First-principles data

[HSE06] CuNbO3 (C2/m), (001) in-plane biaxial strain of +2% (remark: without LO-TO splitting): top optical phonon = 933 cm-1
[PBEsol] InGaN2 (P3m1), -1% uniaxial strain along [0001] (remark: without LO-TO splitting): top optical phonon = 653 cm-1
[PBEsol] CaCs2F2H2 (I4/mmm), pressure: 2 GPa (remark: without LO-TO splitting): top optical phonon = 1009 cm-1
[PET-MAD-S 1.6 (machine-learned potential)] CaF6KY (P-6) (remark: without LO-TO splitting): top optical phonon = 426 cm-1
[HSEsol] IrLaZn (P-6m2) (remark: without LO-TO splitting): top optical phonon = 220 cm-1
[PET-MAD-S 1.6+D3(BJ) (machine-learned potential)] CaF6S (C2) (remark: doubtful: it relaxed to a cell whose proportions differ from the given one's by over 8%; without LO-TO splitting): top optical phonon = 822 cm-1
[PBEsol] GaInV10 (C2/m), (100) in-plane biaxial strain of +1% (remark: without LO-TO splitting): top optical phonon = 335 cm-1
[PBEsol] K2O6SnW (Fm-3m) (remark: without LO-TO splitting): top optical phonon = 887 cm-1
[HSE06] MoSi2 (Cmcm) (remark: without LO-TO splitting): top optical phonon = 374 cm-1; vs experiment: MoSi2 (I4/mmm): highest zone-centre phonon 440 cm⁻¹ (Raman scattering)
[LDA] OSr (P63/mmc) (remark: without LO-TO splitting): top optical phonon = 333 cm-1; vs experiment: OSr (Fm-3m): highest zone-centre phonon 224 cm⁻¹
[HSE06] Hf2TaIn (P4/mmm) (remark: without LO-TO splitting): top optical phonon = 166 cm-1
[PBEsol] VW3CN3 (P-6m2) (remark: without LO-TO splitting): top optical phonon = 701 cm-1
[BEEF-vdW] NbS2 (R-3m) (remark: without LO-TO splitting): top optical phonon = 387 cm-1; vs experiment: NbS2 (3-layer polytype, R3m): highest zone-centre phonon 450 cm⁻¹ (Raman spectroscopy)
[PBEsol] TeO3 (R-3c), -1.6% biaxial strain in the (10-10) plane (remark: without LO-TO splitting): top optical phonon = 803 cm-1
[HSE06] LaNSc2Se2 (P-3m1) (remark: without LO-TO splitting): top optical phonon = 401 cm-1
[PET-OMat-S (machine-learned potential)] Ni3Sn4 (C2/m), at 5 GPa (remark: without LO-TO splitting): top optical phonon = 264 cm-1
[r²SCAN] NbNi2TiZn2 (P-3m1), uniaxially strained by -2% along [1-100] (remark: without LO-TO splitting): top optical phonon = 319 cm-1
[vdW-DF-cx] S2Ta (R-3m) (remark: without LO-TO splitting): top optical phonon = 375 cm-1; vs experiment: S2Ta (2H, P63/mmc): highest zone-centre phonon 400 cm⁻¹ (Raman spectroscopy)
[rVV10] HfS6SnZr (R3), pressure: 2 GPa (remark: without LO-TO splitting): top optical phonon = 327 cm-1
[r²SCAN] CGe3 (R-3m), (0001)-plane biaxial strain: +2.4%, cell clamped out of plane (remark: without LO-TO splitting): top optical phonon = 631 cm-1
[r²SCAN] Mg2Pb3S5 (R-3m), uniaxially strained by -2% along [1-100] (remark: without LO-TO splitting): top optical phonon = 329 cm-1
[r²SCAN] Cu4PdSb (F-43m), shear strain of +2.25% between the [001] and [110] directions (remark: without LO-TO splitting): top optical phonon = 327 cm-1
[HSE12] COTi2 (R3m) (remark: without LO-TO splitting): top optical phonon = 731 cm-1
[r²SCAN] AgCu3Ir (Cm) (remark: without LO-TO splitting): top optical phonon = 244 cm-1
[rigid-ion Morse (force field)] Al2O5Zn2 (Ima2) (remark: without LO-TO splitting): top optical phonon = 913 cm-1
[PET-MAD-S 1.6 (machine-learned potential)] orthorhombic PtSi (Pnma) (remark: without LO-TO splitting): top optical phonon = 382 cm-1
[PET-OMAD-S (machine-learned potential)] Li2O (Fm-3m), +1.5% uniaxial strain along [001] (remark: without LO-TO splitting): top optical phonon = 536 cm-1; vs experiment: unstrained Li2O (antifluorite, Fm-3m): highest zone-centre phonon 520 cm⁻¹ (powder, Raman spectroscopy)
[SevenNet-l3i5 (machine-learned potential)] Cd3Mg2SSe4 (R3m) (remark: without LO-TO splitting): top optical phonon = 290 cm-1
[r²SCAN] InGaPSb (P21/m), on the lattice of InAlPSb (remark: without LO-TO splitting): top optical phonon = 320 cm-1
[PBEsol] Sn5SSe3Te (R3m) (remark: without LO-TO splitting): top optical phonon = 198 cm-1
[PET-OMAD-S (machine-learned potential)] Ir2MoTi3 (Cmmm) (remark: without LO-TO splitting): top optical phonon = 275 cm-1
[r2SCAN+D3(BJ)] PtV2S4Se2 (C2/m), on the lattice of PtNb2S4Se2 (remark: without LO-TO splitting): top optical phonon = 382 cm-1